Calculations on klockmannite CuSe [P63/mmc] with LDA yield a density of states within about 0.4 eV of the Fermi level of 0.326 states/eV per atom.

With PBE, we obtain for Cd$_3$HgSe$_2$Te$_2$ [Pmm2] a volume of 33.2 Å³ per atom.

Calculations on zirconium titanate [P2$_1$/m] (15 GPa) with GLLB-SC yield a calculated smallest direct gap of 5.207 eV. In experiments on ZrTiO4 (alloy, Pbcn) at ambient pressure, the band gap is 3.65 eV (diffuse reflectance at room temperature).

Calculations on Sc$_4$GaN$_5$ [R-3m] with r2SCAN yield a mean electron mass of 0.34 electron masses.

Calculations on BC8 carbon ((110) plane strained biaxially by +2.4%, remaining dimensions unchanged) with PBE0@PBE yield a calculated smallest direct gap of 4.364 eV. When unstrained C (diamond, Fd-3m) is measured, the smallest direct gap is 7.3 eV.

With MEAM (force field), we obtain for Co$_5$Cu$_3$ [Fmm2] (-0.5% isotropic strain within the (010) plane) a volume of 11.5 Å³ per atom.

Calculations on AlGaO$_3$ [R-3] (+3% isotropic strain within the (0001) plane) with PBEsol (remark: doubtful) yield a hole mass (harmonic mean over directions) of 1.504 m_e and an energy relative to the unstrained cell of 24.13 meV/atom.

With PET-MAD-S 1.6 (machine-learned potential), we obtain for In$_4$GaAs$_5$ [R3m] a volume of 27.3 Å³ per atom.

With MACE-MPA-0 (machine-learned potential), we obtain for LaYTa$_2$O$_8$ [P2] (+4.5% [010]/[100] shear strain) an energy relative to the unstrained cell of 4.818 meV/atom and a shear stress of 2.528 GPa.

Calculations on ZrRuN$_2$ [P-3m1] with PBE yield a density of 8.239 g/cm³, a mean distance to the nearest neighbour of 2.211 Å, a lattice constant a of 3.051 Å, a lattice constant c of 5.506 Å and a mean distance from the Ru site to its 6 nearest neighbours of 2.186 Å.

With PBE+U, we obtain for Cs5Fe3O6 [I-42d] an energy of formation of -1.55 eV per atom.

With PBEsol, we obtain for Sr$_2$HfZrO$_6$ [I4/m] ((001) plane strained biaxially by +1.6%, remaining dimensions unchanged) a mean distance to the nearest neighbour of 2.190 Å, a shortest distance from Zr to its first shell of neighbours of 2.082 Å and a longest distance from Zr to its first shell of neighbours of 2.112 Å.

With PBEsol, we obtain for an ultrathin sheet of Mo$_2$SSe$_3$ (+2% in-plane uniaxial strain perpendicular to the shortest lattice vector) (remark: doubtful) an ionization potential of 5.37 eV.

With PBE0@PBE, we obtain for GaAlPSb [I2$_1$2$_1$2$_1$] (+3.6% [100]/[001] shear strain) a calculated band gap of 1.58 eV.

Calculations on PbLaScO$_4$ [I4mm] (uniaxially strained by -1.5% along [001]) with PBE (remark: doubtful) yield a hole mass (harmonic mean over directions) of 1.039 m_e.

With PBEsol, we obtain for nickeline (NiAs) [P63/mmc] an energy of formation of -0.34 eV per atom. In experiments on it, the formation enthalpy is -72 kJ/mol (hexagonal, 298 K).

Calculations on Ge$_3$Si$_3$N$_8$ [P31c] (+1% isotropic strain within the (0001) plane) with GLLB-SC yield a calculated band gap of 5.26 eV.

With MACE-MPA-0 (machine-learned potential), we obtain for Sc2LuAl3O9 [Cmmm] (remark: without LO-TO splitting) a top optical phonon of 861 cm⁻¹.

Calculations on cubic potassium antimonide (1 GPa) with HSE06@PBE yield a calculated smallest direct gap of 2.088 eV. Measurements on K3Sb (cubic, Fm-3m) find a band gap of 1.4 eV (p-type).

With WC, we obtain for calcium metaplumbate [I4/mcm] a calculated smallest direct gap of 0.254 eV.

Calculations on rhombohedral InAlGa2O6 [R3] with MACE-MPA-0 (machine-learned potential) yield an energy of formation of -2.19 eV per atom.

With PW91, we obtain for TiNbO$_4$ [P-42$_1$m] a density of states within about 0.4 eV of the Fermi level of 0.525 states/eV per atom.

Calculations on a sheet of GeBi2Te4 (+4% biaxial strain in its plane) with PBE (remark: doubtful) yield a work function of 5.45 eV.

With r2SCAN, we obtain for rock salt barium sulfide a volume of 33.1 Å³ per atom. In experiments on it, the volume is 32.58 Å³/atom (diffraction).

Calculations on Ga$_3$SbN$_4$ [P3m1] with HSE06 yield a calculated band gap of 0.00 eV.

With PBEsol, we obtain for Li$_4$PCl [R-3m] ((0001) plane strained biaxially by +2%, remaining dimensions unchanged) an energy relative to the unstrained cell of 3.091 meV/atom and a mean in-plane stress, positive in tension of 1.486 GPa.

Calculations on MgZnO$_2$ [R-3m] (+1% isotropic strain within the (0001) plane) with CHGNet 0.3.0 (machine-learned potential) yield an energy relative to the unstrained cell of 1.783 meV/atom and a mean in-plane stress, positive in tension of 2.798 GPa.

Calculations on CuInSn$_2$P$_4$ [I-4] with PET-MAD-S 1.6 (machine-learned potential) yield a volume of 23.4 Å³ per atom.

With PBE, we obtain for half-Heusler MnPtSn a density of 10.18 g/cm³, a mean distance to the nearest neighbour of 2.694 Å, a lattice constant a of 6.220 Å and a mean distance from the Sn site to its 4 nearest neighbours of 2.694 Å. As measured, it has a = 6.25 Å (cubic half-Heusler, 300 K, powder XRD).

Calculations on In$_3$NSb$_2$ [P3m1] with PET-MAD-S 1.6 (machine-learned potential) yield a volume of 27.8 Å³ per atom.

With MACE-MPA-0 (machine-learned potential), we obtain for Sr$_2$BiVO$_6$ [P4/mmm] (remark: not the ground state) a lowest optical phonon at the zone centre (negative if imaginary) of -134.0 cm⁻¹.

With r2SCAN, we obtain for InPO4 [P3121] a calculated band gap of 3.83 eV. Measurements on InPO4 (Cmcm) find a band gap of 3.8 eV.